DFT results

formula & symmetry & method & result & measured \\
\hline
tarapacaite (K2CrO4) & - & vdW-DF-cx & theoretical lowest direct bandgap 3.00 eV & - \\
Cs2Hg3I8 & Cm & HSEsol & enthalpy of formation -0.82 eV/atom & - \\
Fe2B2O5 & P-1 & vdW-DF-cx & theoretical lowest direct bandgap 0.40 eV & band gap = 3.6 eV (absorption edge from diffuse reflectance) \\
delafossite LaCuO2 & R-3m & LAK & average volume per atom 18.7 Å^3/atom & volume = 18.10 Å³/atom (diffraction) \\